Simulation summary

Ba1 O6 Sr1 Zr2 in Imm2 was studied in GGA-PBEsol, where its cell volume per atom equals 14.2 Å3/atom.
Within HSE06 hybrid DFT, Ag2 Ge1 S2 Te1 in Cmc21 is found to have a cell volume per atom of 25.5 Å3/atom.
B4 Nb1 Ta2 in P1 was studied in GGA-PBEsol, where its cell volume per atom equals 10.2 Å3/atom.
Within r2SCAN meta-GGA, WNi4 in I4/m is found to have a cell volume per atom of 11.4 Å3/atom. Measurements on it find a volume of 11.67 Å³/atom (diffraction).
Ba1 Ir1 in R-3m was studied in PET-OMat-S (machine-learned potential), where its cell volume per atom equals 37.3 Å3/atom.
Co5 Cu7 in Cmmm was studied in EAM (force field), where its cell volume per atom equals 11.5 Å3/atom.
Within GGA-PBEsol, Au3 S3 Se1 Ta1 in R3m is found to have a cell volume per atom of 25.6 Å3/atom.
Ga1 Mg8 in I4/mmm was studied in r2SCAN meta-GGA, where its cell volume per atom equals 21.4 Å3/atom.
Within SevenNet-l3i5 (machine-learned potential), Ag3 Co4 Ir1 in P3m1 is found to have a cell volume per atom of 14.1 Å3/atom.
Within HSE06 hybrid DFT, Bi4 Br2 Ca4 Cl1 I1 O8 in P1 is found to have a cell volume per atom of 20.4 Å3/atom.
Ca4 F4 S1 Te1 in Cmmm was studied in HSE06 hybrid DFT, where its cell volume per atom equals 18.3 Å3/atom.
Within r2SCAN meta-GGA, VWO5 in C2/c is found to have a cell volume per atom of 14.2 Å3/atom.